Ta3Ni3B [Fd-3m, cubic]
functional: DFT-PBE
maximum spin magnetic moment on a single atom: 0.000 μB

BaMn4O8 [R-3m, rhombohedral]
functional: SevenNet-l3i5 (machine-learned potential)
lowest zone-center optical phonon frequency (negative if imaginary): -30.40 1/cm

SnSi7 [R3m, rhombohedral], -1% (0001) biaxial strain
functional: GFN1-xTB (tight binding)
E(ε) − E(0): 2.306 meV atom⁻¹
average in-plane stress (σ_xx + σ_yy)/2 (tensile > 0): -1.603 GPa

L10 NiFe, under uniaxial strain of -0.75% in the [001] direction
functional: DFT-PBE
remark: without LO-TO splitting
highest Γ-point phonon frequency: 289 1/cm

SnSi3Ge4 [P-43m, cubic], +2% (001) biaxial strain
functional: MACE-MPA-0 (machine-learned potential)
lowest zone-center optical phonon frequency (negative if imaginary): 78.98 1/cm

Cu2NiTi3S8 [R-3m, rhombohedral]
functional: DFT-PBE
mean density of states in a window of roughly ±0.4 eV centred on E_F: 0.416 states/eV per atom
DOS spin polarization near E_F: 11.40 %
maximum spin magnetic moment on a single atom: 0.784 μB

ThGa [Pnma, orthorhombic], under uniaxial strain of +1.5% in the [001] direction
functional: DFT (r2SCAN)
cell volume per atom: 25.9 Å^3/atom
lab value: unstrained ThGa (Pnma): volume = 25.58 Å³/atom (diffraction)

cubic WO3
functional: DFT-PBE
lattice parameter a: 3.834 angstrom
calculated density: 6.829 g/cm³
average nearest-neighbor distance: 1.917 angstrom
minimum first-shell distance around W: 1.917 angstrom
longest W bond length in the first coordination shell: 1.917 angstrom
lab value: a = 3.772 Å (powder); WO3 (monoclinic, P21/c): density = 7.2 g/cm³

double perovskite Cs2AgInBr6 [Fm-3m]
functional: PBE+D3
remark: doubtful: the gap is so narrow that the bands may be inverted
electron effective mass m*: 0.16 mₑ

FeGa2S4, two-dimensional crystal
functional: DFT-PBE
remark: not the ground state
magnetic moment: 0.54 μB per atom

In2GaAl3N6 [Cm, monoclinic], -1.5% (001) biaxial strain
functional: PBE+D3
remark: doubtful
harmonic mean of the directional hole effective masses: 1.150 mₑ

ZrVH4 [R-3m, rhombohedral]
functional: DFT-PBE
cell volume per atom: 7.8 Å^3/atom

W2Se3Te, two-dimensional crystal, +1.5% in-plane uniaxial strain perpendicular to the shortest lattice vector
functional: PBE0@PBE
calculated smallest direct gap: 2.445 eV

SrCdSnH2 [P3m1]
functional: DFT-PBE
calculated band gap: 0.00 eV

Ga3PAs2 [Imm2, orthorhombic], same cell size and shape as In3PAs2
functional: GFN1-xTB (tight binding)
remark: without LO-TO splitting
highest Γ-point phonon frequency: 236 1/cm

PbWO4 [I41/amd, tetragonal]
functional: DFT-PBE
calculated density: 7.012 g/cm³
average nearest-neighbor distance: 1.927 angstrom
lattice parameter a: 7.853 angstrom
length of lattice vector c: 6.990 angstrom
mean Pb-site bond distance (CN = 8): 2.688 angstrom
lab value: PbWO4 (I41/a): density = 8.46 g/cm³ (given as specific gravity)